Computed values

compound	space group	case	functional	remark	result	experimental value
NaICl2	P63/mmc	(11-20) surface, 10.9 Å film	PET-MAD-S 1.6 (machine-learned potential)	-	surface formation energy 0.12 J/m^2	-
wurtzite-stannite Cu2CdSiS4	-	substitutional tungsten on the cadmium site (W_{Cd}), 1 of 4 replaced	HSE06	-	computed largest gap near E_F 0.964 eV; computed E_LUMO − E_HOMO 0.964 eV; total spin moment m_s of the cell 2 Bohr magnetons; largest on-site spin moment 1.054 Bohr magnetons	undoped Cu2CdSiS4 (Pmn21): band gap = 2.52 eV (powder, UV/Vis/NIR diffuse reflectance)
Ti2RhN	R-3m, rhombohedral	-	PBEsol	-	near-Fermi-level density of states (DOS, window half-width ≈ 0.4 eV) 0.697 states/eV per atom	-
ScRh2NiB	P4/mmm, tetragonal	substitutional manganese on the rhodium site (Mn_{Rh}), 1 of 12 replaced	PET-OMat-S (machine-learned potential)	-	substitution energy 1.24 eV	-
AuTlBr4	C2/m	sheet, 4 layers	HISS+SOC	-	IP 7.56 eV	-
MnPdS2	R-3m	(10-10) surface, 5.4 Å film	HISS	-	computed VBM–CBM gap 0.00 eV	-
Ti2ZrMoTe8	P2/m, monoclinic	-	r2SCAN	not the ground state	near-Fermi-level density of states (DOS, window half-width ≈ 0.4 eV) 0.375 states/eV per atom; spin polarisation in the vicinity of the Fermi level 22.68 %; largest on-site spin moment 1.899 Bohr magnetons	-
La6BiSe5	C2/m, monoclinic	(010) surface, thickness t = 19.5 Å	HSE12s	doubtful: it includes the strain energy of another functional's geometry	surface formation energy 0.87 J/m^2	-
ZrNb2N	P4/nmm, tetragonal	(100) surface, thickness t = 4.9 Å	MS0	-	vacuum work function 3.36 eV	-
PtNi2CuAl2	P4mm, tetragonal	(110) surface, thickness t = 4.1 Å	WC	-	vacuum work function 4.87 eV	-
ScNi2Zn	P4/mmm, tetragonal	(110) surface, thickness t = 11.0 Å	TM	doubtful: it includes the strain energy of another functional's geometry	surface formation energy 1.65 J/m^2	-
Hf2ZrS3Se3	P31m, trigonal	-	MACE-MPA-0+D3(BJ) (machine-learned potential)	-	Hill-averaged shear modulus G_H 24.27 GPa; Hill Young's modulus E_H 59.29 GPa; second-order elastic constant C11 132.2 GPa; second-order elastic constant C12 23.18 GPa; second-order elastic constant C13 7.11 GPa; second-order elastic constant C33 38.78 GPa	-
MgNi2AsO6	R3, rhombohedral	-	MVS	-	near-Fermi-level density of states (DOS, window half-width ≈ 0.4 eV) 0.231 states/eV per atom; spin polarisation in the vicinity of the Fermi level 96.93 %; largest on-site spin moment 1.447 Bohr magnetons	-
L12 TaCo3	Pm-3m, cubic	-	LDA	-	near-Fermi-level density of states (DOS, window half-width ≈ 0.4 eV) 1.146 states/eV per atom	-
Ti2GaN	R3m, rhombohedral	(11-20) surface, thickness t = 5.9 Å	PBEsol	-	near-Fermi-level density of states (DOS, window half-width ≈ 0.2 eV) 0.714 states/eV per atom	-
Ta5W3	Im-3m, cubic	-	HSE06	-	heat of formation -0.05 eV atom⁻¹	-
Ba2AuSb	P4/mmm, tetragonal	substitutional calcium on the barium site (Ca_{Ba}), 1 of 16 replaced	r2SCAN	-	length of lattice vector a 5.779 angstrom; c-axis lattice parameter 4.176 angstrom; average distance from the impurity site to the 8 nearest atoms 3.379 angstrom; relative change in volume per atom -1.597 %	-
Mo2P3	P-6m2	neutral P interstitial, 35-atom cell	r2SCAN	-	near-Fermi-level density of states (DOS, window half-width ≈ 0.4 eV) 0.334 states/eV per atom	-
ordered BiSbSe0.5Te2.5	C2/m, monoclinic	substitutional manganese on the bismuth site (Mn_{Bi}), 1 of 6 replaced	r2SCAN+D3(BJ)	doubtful: the moment doesn't fit the electron count, so bands are partly filled on this k-mesh	total spin moment m_s of the cell 4.222 Bohr magnetons; largest on-site spin moment 4.340 Bohr magnetons	-
CaIrNiP2	I-4m2, tetragonal	(100) surface, thickness t = 3.9 Å	HSE06	-	vacuum work function 3.89 eV	-
IrZnGa	P-62m, hexagonal	neutral vacant zinc site (Va_{Zn}), pure-element reservoirs, 27-atom supercell	HSE06	doubtful: it includes the strain energy of another functional's geometry	formation energy E_f 1.75 eV	-
YZnGeN3	Cc, monoclinic	substitutional gallium on the germanium site (Ga_{Ge}), 1 of 6 replaced	HSE06	-	computed largest gap near E_F 2.468 eV; computed E_LUMO − E_HOMO 0.831 eV; total spin moment m_s of the cell 1 Bohr magnetons; largest on-site spin moment 0.411 Bohr magnetons	-
tetragonal scheelite LuNbO4	-	-	MS1	-	electron effective mass m* 2.11 m0	-
CoPdNi2	P3m1	(11-20) surface, 6.4 Å film	PBEsol	-	magnetic moment per atom 0.91 μB/atom	-
FeCo2Pt3Ni2	P4mm, tetragonal	(110) surface, thickness t = 5.7 Å	r2SCAN	-	magnetic moment per atom 1.27 μB/atom	-
V2HfMoO8	Cmm2, orthorhombic	(100) surface, thickness t = 9.8 Å	LDA	-	computed VBM–CBM gap 0.00 eV	-
Pd12CuSn3	P4/mmm, tetragonal	neutral copper-on-palladium antisite defect (Cu_{Pd}) (site 2 of 5), pure-element reservoirs, 32-atom supercell	r2SCAN	-	formation energy E_f 0.36 eV	-
CaCuP2	Cmcm	(100) surface, 10.2 Å film	LDA	doubtful: it includes the strain energy of another functional's geometry	surface formation energy 1.17 J/m^2	-
Sc7InN8	P4/mmm	-	r2SCANh	-	computed largest gap near E_F 1.097 eV; computed E_LUMO − E_HOMO 1.097 eV	-
Ba3SrNb2O9	P-3m1, trigonal	substitutional rhenium on the niobium site (Re_{Nb}), 25% Re substitution	DD-RSH-CAM	-	computed E_LUMO − E_HOMO 2.093 eV; total spin moment m_s of the cell 2 Bohr magnetons	-
AgInSe2	R-3m, rhombohedral	substitutional silicon on the silver site (Si_{Ag}), 1 of 7 replaced	HISS	doubtful: the cell isn't fully relaxed	near-Fermi-level density of states (DOS, window half-width ≈ 0.4 eV) 0.111 states/eV per atom	-
ordered Ga0.25Al0.75As0.25Sb0.75	P3m1, trigonal	neutral vacant antimony site (Va_{Sb}) (site 3 of 3), pure-element reservoirs, 32-atom supercell	N12	-	formation energy E_f 3.22 eV	-